{"formula": "Sc3AsTe2", "sg": "C2/c", "xc": "HSE06 hybrid DFT", "DOS within ~0.4 eV of E_F [states/eV per atom]": 0.436}
{"formula": "Fe2TiZr", "sg": "P4/mmm, #123", "case": "(110) facet, film thickness 8.5 Å", "xc": "HSE12s", "E_vac − E_F [eV]": 4.34}
{"formula": "BeP2", "sg": "P41212", "case": "Li substituting for Be, 1 in 16", "xc": "EV93", "calculated max. energy gap near E_F [eV]": 1.120, "calculated gap between the highest occupied and lowest unoccupied levels [eV]": 0.000}
{"formula": "FeN2", "sg": "Pnnm, #58", "case": "(010) facet, film thickness 9.1 Å", "xc": "DFT-LDA", "net magnetic moment μ [μ_B/atom]": 0.24}
{"formula": "Zn2PN3", "sg": "Cmc21", "experimental value": "a = 9.418, b = 5.44, c = 4.948 Å (powder X-ray diffraction, on the paper's own axes)", "xc": "HSE06 hybrid DFT", "a-axis lattice constant [Å]": 9.355, "unit-cell parameter b [Å]": 5.460, "lattice constant c [Å]": 4.924}
{"formula": "chalcopyrite ZnSnP2", "sg": "I-42d", "case": "Ni substituting for Sn, 1 in 10", "xc": "GAM", "total spin magnetic moment of the cell [μB]": 2, "largest local magnetic moment (spin contribution) [μB]": 0.859}
{"formula": "LaAuS2", "sg": "C2/m", "case": "(010) surface, 4.6 Å film", "xc": "r2SCAN meta-GGA", "electron affinity [eV]": 3.14}
{"formula": "Ir3Ru", "sg": "C2/m, #12", "case": "Ni atom occupying an Ir lattice site (NiIr) (site 3 of 3), 1/24 substitution", "xc": "r2SCAN meta-GGA", "DOS within ~0.4 eV of E_F [states/eV per atom]": 0.904}
{"formula": "In2GaP2As", "sg": "I-4m2", "xc": "r2SCAN meta-GGA", "a-axis lattice constant [Å]": 4.106, "lattice constant c [Å]": 17.56}
{"formula": "α-Pa", "case": "substitutional Zr impurity (ZrPa), 1/32 substitution", "xc": "r2SCAN+rVV10", "DOS within ~0.4 eV of E_F [states/eV per atom]": 2.003}
{"formula": "H2Ti6O13", "sg": "C2/m, #12", "case": "neutral Ti vacancy (VTi) (site 2 of 3), 42-atom host supercell, chemical potentials taken from the elemental phases", "xc": "r2SCAN+D3(BJ)", "remark": "doubtful: it includes the strain energy of another functional's geometry", "defect formation enthalpy ΔH_f [eV]": 15.81}
{"formula": "beta-Po", "case": "(11-20) facet, film thickness 11.9 Å", "xc": "DFT (PBEsol)", "E_vac − E_F [eV]": 4.52}
{"formula": "K2VCl3F", "sg": "Immm", "case": "(010) surface, 9.8 Å film", "xc": "LDA+U", "remark": "not the ground state", "electron affinity [eV]": 2.05}
{"formula": "CrMo8W2", "sg": "C2/m, #12", "case": "(100) facet, film thickness 15.3 Å", "xc": "BEEF-vdW", "E_vac − E_F [eV]": 4.44}
{"formula": "AlFe2B2", "sg": "P4/mbm, #127", "case": "(100) facet, film thickness 8.3 Å", "experimental value": "bulk AlFe2B2 (Cmmm): band gap 0 eV (metallic, no gap)", "xc": "HSE06 hybrid DFT", "calculated bandgap energy [eV]": 0.00}
{"formula": "GeSi4", "sg": "I41/a", "case": "Sb substituting for Ge, 1 in 8", "experimental value": "Si0.8Ge0.2 (alloy, amorphous): optical gap 1.62 eV (film, hydrogenated (a-Si1-xGex:H), glow discharge)", "xc": "HSE06 hybrid DFT", "remark": "doubtful: the k-mesh, or the interpolation on it, may be too coarse", "calculated max. energy gap near E_F [eV]": 1.074}
{"formula": "PdRu3Zr2Si3", "sg": "Amm2, #38", "case": "neutral Zr vacancy (VZr), 36-atom host supercell, chemical potentials taken from the elemental phases", "xc": "r2SCAN meta-GGA", "defect formation enthalpy ΔH_f [eV]": 3.28}
{"formula": "Zr2HfS6", "sg": "P-31m, #162", "xc": "r2SCAN+D3(BJ)", "formation energy [eV/atom]": -1.88}
{"formula": "VCsS3", "sg": "P-1, #2", "case": "(100) facet, film thickness 10.3 Å", "xc": "r2SCAN meta-GGA", "largest local magnetic moment (spin contribution) [μB]": 1.248}
{"formula": "FeReP", "sg": "Pnma, #62", "case": "(010) facet, film thickness 5.6 Å", "xc": "DFT (PBEsol)", "DOS within ~0.2 eV of E_F [states/eV per atom]": 0.983, "degree of spin polarisation around E_F [%]": -11.38, "largest local magnetic moment (spin contribution) [μB]": 1.389}
{"formula": "Zn2Ru2LaC", "sg": "P4/mmm, #123", "case": "neutral Ru vacancy (VRu), 24 atoms/cell", "xc": "MS-PBEl", "DOS within ~0.4 eV of E_F [states/eV per atom]": 0.474}
{"formula": "CaGe2", "sg": "P-3m1, #164", "case": "Y atom occupying a Ca lattice site (YCa) (7-fold site), 1/12 substitution", "xc": "HSE06 hybrid DFT", "DOS within ~0.4 eV of E_F [states/eV per atom]": 0.232}
{"formula": "CoPtNi2Al4", "sg": "P4mm", "case": "(110) surface, 4.1 Å film", "xc": "PBEsol+SOC", "remark": "doubtful", "DOS within ~0.2 eV of E_F [states/eV per atom]": 0.824}
{"formula": "Pd4Pt2GeSi2", "sg": "P1, #1", "case": "Ni atom occupying a Pt lattice site (NiPt) (3-fold site), 1/6 substitution", "xc": "HSE06 hybrid DFT", "remark": "doubtful: it includes the strain energy of another functional's geometry", "substitution energy E_sub [eV]": 0.70}